1. Ge4SSeTe2 [Pm]: r2SCAN+rVV10 average distance between Ge and its 3 nearest neighbours 2.630 Å
2. Sb2Se2Te, two-dimensional crystal, 2L, parallel orientation, Se eclipsing Se: LDA adhesion energy between the two layers 0.115 J/m2
3. half-Heusler MgCuSn: rev-vdW-DF2 DOS within ~0.4 eV of EF 0.342 states/eV per atom
4. strontium hydride [Fm-3m, no. 225]: PBEsol ρ 3.063 g/cc, mean nearest-neighbour distance 2.508 Å, length of lattice vector a 5.793 Å, average distance between Sr and its 8 nearest neighbours 2.508 Å [experimental value: SrH2 (orthorhombic, Pnma): density 3.26 g/cm³]
5. NbPbSi2C2Sn2 [Pm, no. 6], 1/1 SL: PBEsol average distance between Pb and its 8 nearest neighbours 3.198 Å, average distance between Nb and its 8 nearest neighbours 2.992 Å
6. ZnTiCSe [Pmm2, no. 25]: PET-MAD-S 1.6 (machine-learned potential) B0 94 GPa
7. InGaSSe, two-dimensional crystal, 180°-twisted bilayer with Se in the hollow position: LDA EA 4.92 eV
8. MoWAl2N4 [P3m1], 2 + 2 superlattice: SevenNet-l3i5 (machine-learned potential) average volume per atom 11.5 A^3/atom
9. ordered Sr0.5Ca0.5H2 [P4/mmm, no. 123], 1/1 SL: PBE+D3(BJ) (remark: doubtful: the gap is so narrow that the bands may be inverted) electron effective mass m* 0.53 m_e
10. BiSbSeTe2, sheet, two layers, parallel, Te over Se: LDA valence band maximum below the vacuum level 5.17 eV
11. HfSeTe, two-dimensional crystal, 180°-twisted bilayer, Te-on-Te stacking: PBE+rVV10L DOS within ~0.2 eV of EF 0.228 states/eV per atom
12. ordered Zr0.5Ti0.5N [C2/m, no. 12]: LDA heat of formation -2.12 eV/atom
13. GeBi2Te4, sheet, two layers, turned 180°, Te over Te: HSE06 (remark: doubtful: the step to a band edge, which was taken from another method's bands, may not hold here) computed energy band gap 0.00 eV
14. gallium selenide, two-dimensional crystal, 180°-twisted bilayer, Se-on-Se stacking: PBEsol+D3(BJ) EA 3.74 eV
15. gallium zinc antimonide (GaZnSb) [F-43m, no. 216]: PBE DOS within ~0.4 eV of EF 0.288 states/eV per atom
16. MoSe2, sheet, two layers, parallel, Se over Se: LDA computed energy band gap 1.35 eV
17. CsSnBrI2 perovskite [P4/mmm, no. 123]: PET-OMAD-S (machine-learned potential) heat of formation -1.16 eV/atom
18. PtNi2Cu [P3m1]: PBEsol net spin moment 0.33 Bohr magnetons per atom
19. Fe2TeSeS2 [Pm, no. 6], 2/2 SL: MACE-MPA-0 (machine-learned potential) heat of formation -0.30 eV/atom
20. Mg3Zn3SSe5 [Cm, no. 8], 2/2 SL: PBE electron effective mass m* 0.14 m_e
21. InAlPSb [P3m1, no. 156]: PBE ρ 4.332 g/cc, mean nearest-neighbour distance 2.516 Å, length of lattice vector a 4.300 Å, unit cell dimension c 7.050 Å, average P nearest-neighbor distance 2.390 Å
22. bismuth ferrite [R3c, no. 161]: PBEsol (remark: not the ground state) DOS within ~0.4 eV of EF 0.602 states/eV per atom, spin polarization around the Fermi energy -57.79 %, largest local spin magnetic moment μ_spin 2.794 μ_B [experimental value: ordered moment 4.11 μB (rhombohedrally distorted perovskite, single crystal, for Fe)]
23. tin diselenide, two-dimensional crystal, bilayer, 0° twist, Se atop Sn: LDA valence band maximum below the vacuum level 6.08 eV
24. platinum nickel germanide (PtNiGe2) [Pmc21, no. 26]: PET-OMat-S (machine-learned potential) heat of formation -0.38 eV/atom